HfZrO4 (Pc) / GGA-PBEsol / effective mass of electrons: 1.87 m_0
GeSb2Te4 (R3m) / rev-vdW-DF2 (remark: doubtful: it includes the strain energy of another functional's geometry) / ΔE_f: -0.11 eV/atom; vs measured: GeSb2Te4 (phase not stated): formation enthalpy -92 kJ/mol, or -0.136 eV/atom
rutile HfO2 / GW (G₀W₀@PBE) / computed electronic band gap: 5.66 eV; vs measured: HfO2 (monoclinic, P21/c): band gap 5.8 eV
hexagonal WSi2 (P6422) / HSE / computed electronic band gap: 0.46 eV; vs measured: WSi2 (hexagonal, P6222): band gap 0.4 eV (film, from temperature dependence of resistivity, resistivity versus temperature)
ordered Ga0.5Al0.5Sb (P3m1) / GGA-PBEsol / theoretical density: 4.881 g/cm3 / average distance from each atom to its closest neighbor: 2.655 Å / unit-cell parameter a: 4.329 Å / unit-cell edge length c: 7.131 Å / mean Sb-site bond distance (CN = 4): 2.659 Å
KSn2AsBr2 (P-6m2) / GGA-PBEsol / bulk elastic modulus: 32 GPa
Hf2Hg (I4/mmm) / r²SCAN / computed electronic band gap: 0.00 eV
TaWCo3Cu (R3m) / GGA-PBE (remark: doubtful: it includes the strain energy of another functional's geometry) / ΔE_f: 0.07 eV/atom
SiSeBr2 (C2/m) / rSCAN / computed electronic band gap: 0.00 eV
ordered Sn0.5Ge0.5O2 (Cmmm), under biaxial strain of +0.5% in the (001) plane / GGA-PBEsol / longest O bond length in the first coordination shell: 2.092 Å / perpendicular strain ε_⊥ along the (001) normal: -0.346 %
Ge2Bi2Te5 (Cm), under biaxial strain of -2% in the (100) plane / GGA-PBE / ΔE vs. the undeformed cell: 7.292 meV atom⁻¹ / mean biaxial stress (tension positive): -1.773 GPa
TiMoSi2 (P21/m) / MACE-MPA-0 (machine-learned potential) (remark: doubtful: it relaxed to a cell whose proportions differ from the given one's by over 8%) / shear modulus (VRH average): 77.56 GPa / E_VRH: 201.6 GPa
GaAs / MACE-MPA-0 (machine-learned potential) / volume per atom: 23.6 Å³/atom; vs measured: volume 22.59 Å³/atom (diffraction)
TaNb2N3 (Pmn21), +0.8% biaxial strain in the (001) plane / r²SCAN / average DOS within approximately ±0.4 eV of the Fermi level: 0.076 states/eV per atom / ΔE vs. the undeformed cell: 3.408 meV atom⁻¹ / mean biaxial stress (tension positive): 6.029 GPa
InSb / revTPSS / volume per atom: 35.1 Å³/atom; vs measured: volume 34.12 Å³/atom (diffraction)
CSi5 (P-6m2) / GFN1-xTB (tight binding) / volume per atom: 18.3 Å³/atom
NaH (Fm-3m), -0.75% biaxial strain in the (001) plane / GGA-PBEsol / theoretical density: 1.462 g/cm3 / average distance from each atom to its closest neighbor: 2.379 Å / minimum distance from Na to its nearest neighbors: 2.379 Å / longest Na bond length in the first coordination shell: 2.407 Å / perpendicular strain ε_⊥ along the (001) normal: 0.390 %; vs measured: unstrained NaH (rock-salt, Fm-3m): density 1.396 g/cm³
TiSnO4 (Cmmm) / SevenNet-0 (machine-learned potential) / ΔE_f: -2.37 eV/atom
CsYO2 (P63/mmc) / GGA-PBE (remark: doubtful: it includes the strain energy of another functional's geometry) / ΔE_f: -2.84 eV/atom
ordered Ga1.5Al0.5O3 (Cm), -1% uniaxial strain parallel to [010] / GGA-PBEsol / volume per atom: 10.2 Å³/atom
GeSi2 (P-3m1), under biaxial strain of +1.2% in the (0001) plane / GGA-PBEsol / unit-cell parameter a: 3.941 Å / unit-cell edge length c: 9.475 Å / theoretical density: 3.357 g/cm3 / average distance from each atom to its closest neighbor: 2.369 Å / minimum distance from Si to its nearest neighbors: 2.350 Å / longest Si bond length in the first coordination shell: 2.407 Å
TiTaC2 (R-3m) / PET-MAD-S 1.6 (machine-learned potential) / volume per atom: 10.6 Å³/atom
LiFeS2 (C2/m), under biaxial strain of +3% in the (001) plane / PW91 (remark: doubtful) / average DOS within approximately ±0.4 eV of the Fermi level: 0.723 states/eV per atom
monoclinic InSe (C2/m) / rev-vdW-DF2 / computed E_g^dir: 1.009 eV; vs measured: InSe (hexagonal layered): smallest direct gap 1.4 eV
Sc2GeSiO7 (Cm) / HSEsol / computed electronic band gap: 6.48 eV
Sn3S5Se (P3m1), at 0.5 GPa / PBE+D3(BJ) / volumetric strain: -1.679 %
Al4SbPS3 (P-6m2) / PET-OMAD-S (machine-learned potential) / lowest q = 0 optical phonon frequency ν_opt (minus sign if imaginary): 24.86 1/cm
Sc4RuZnGa2 (R-3m) / GGA-PBE (remark: doubtful: it includes the strain energy of another functional's geometry) / ΔE_f: -0.57 eV/atom
LiZnP (F-43m), +2% biaxial strain in the (001) plane / GGA-PBEsol / lowest q = 0 optical phonon frequency ν_opt (minus sign if imaginary): 219.6 1/cm / mean clamped-ion dielectric constant: 10.19 / long-wavelength index of refraction (isotropic average): 3.192
KLaRu2O6 (I-42m), under biaxial strain of -1.5% in the (001) plane / r²SCAN / total magnetic moment per atom: 0.40 μB per atom
Ca2SnSb (Amm2), under biaxial strain of +1.6% in the (010) plane / DFT-LDA (remark: doubtful) / ΔE vs. the undeformed cell: 3.579 meV atom⁻¹
HfMoO5 (C2) / PET-MAD-S 1.6 (machine-learned potential) / lowest q = 0 optical phonon frequency ν_opt (minus sign if imaginary): -82.58 1/cm